Computed values

With r²SCAN+rVV10, we obtain for Nd4O4Se3 (space group Amm2) (remark: 4f levels left out) a computed electronic band gap of 1.72 eV. Experiment gives it a band gap of 1.87 eV (diffuse reflectance).